Ca2CoSi2O7 (space group P-421m); HSE; largest atomic moment: 2.51 μB; magnetisation: 0.00 T; lead of parallel spins over the best other order: -3 meV per magnetic atom [experiment: ordered moment 3.1 μB (melilite (averaged tetragonal structure), single crystal, for Co, 2 K, single-crystal neutron diffraction)]
LuFeC2 (space group Amm2, No. 38); r²SCAN (remark: the magnetic order is undecided); largest atomic moment: 1.68 μB; magnetisation: 0.43 T; size of the spin polarisation at Fermi level: 54 %; lead of parallel spins over the best other order: 4 meV per magnetic atom
Fe3Ni4Ga (space group I4/mmm, No. 139); r²SCAN; largest atomic moment: 3.04 μB; magnetisation: 1.41 T; size of the spin polarisation at Fermi level: 45 %; lead of parallel spins over the best other order: 80 meV per magnetic atom
Ba3V2O7 (space group I4/mmm, No. 139); r2SCAN+U; largest atomic moment: 0.76 μB; magnetisation: 0.00 T; lead of parallel spins over the best other order: -51 meV per magnetic atom
Y6In3O (space group Cmc2_1, No. 36); r²SCAN; largest atomic moment: 0.19 μB; magnetisation: 0.00 T; size of the spin polarisation at Fermi level: 0.00 %; lead of parallel spins over the best other order: -5 meV per magnetic atom
Sm2Mn2O7 (space group Fd-3m, No. 227); r²SCAN (remark: 4f moments left out); largest atomic moment: 2.61 μB; magnetisation: 0.55 T; lead of parallel spins over the best other order: 1 meV per magnetic atom
Y16Bi15CuO48 (space group P1, No. 1); r²SCAN (remark: the magnetic order is undecided); largest atomic moment: 0.83 μB; magnetisation: 0.02 T; lead of parallel spins over the best other order: 0.0 meV per magnetic atom
Co2As2O7 (space group P2_1/c, No. 14); r2SCAN+U; largest atomic moment: 2.64 μB; magnetisation: 0.00 T; lead of parallel spins over the best other order: -6 meV per magnetic atom
Ba3Fe3Ge2NbO14 (space group P321, No. 150); r2SCAN+U (remark: the magnetic order is undecided); largest atomic moment: 3.81 μB; magnetisation: 0.17 T; lead of parallel spins over the best other order: -21 meV per magnetic atom
Y7Cu16CoO32 (space group P1, No. 1); r2SCAN+U (remark: the magnetic order is undecided); largest atomic moment: 2.66 μB; magnetisation: 0.08 T; lead of parallel spins over the best other order: -9 meV per magnetic atom
MnSc2S4 (space group Fd-3m, No. 227); r²SCAN; largest atomic moment: 4.22 μB; magnetisation: 0.00 T; lead of parallel spins over the best other order: -7 meV per magnetic atom [experiment: ordered moment 5.27 μB (cubic spinel, single crystal, for Mn, 1.38 K, single-crystal neutron diffraction refinement)]
TiFeSb (space group F-43m); r²SCAN; largest atomic moment: 2.05 μB; magnetisation: 0.21 T; size of the spin polarisation at Fermi level: 86 %
Ni2FeO4 (space group Fd-3m, No. 227); r²SCAN; largest atomic moment: 3.55 μB; magnetisation: 0.34 T; size of the spin polarisation at Fermi level: 100 %
Ba7La16Cu4CoPt4O40 (space group P1, No. 1); HSE (remark: the magnetic order is undecided); largest atomic moment: 2.44 μB; magnetisation: 0.01 T; lead of parallel spins over the best other order: -1 meV per magnetic atom
NbNi4Rh (space group Cm, No. 8); r²SCAN (remark: the magnetic order is undecided); largest atomic moment: 0.58 μB; magnetisation: 0.23 T; size of the spin polarisation at Fermi level: 50 %; lead of parallel spins over the best other order: 4 meV per magnetic atom
ω-Ti; r²SCAN (remark: the magnetic order is undecided); largest atomic moment: 0.46 μB; magnetisation: 0.05 T; size of the spin polarisation at Fermi level: 9 %; lead of parallel spins over the best other order: -1 meV per magnetic atom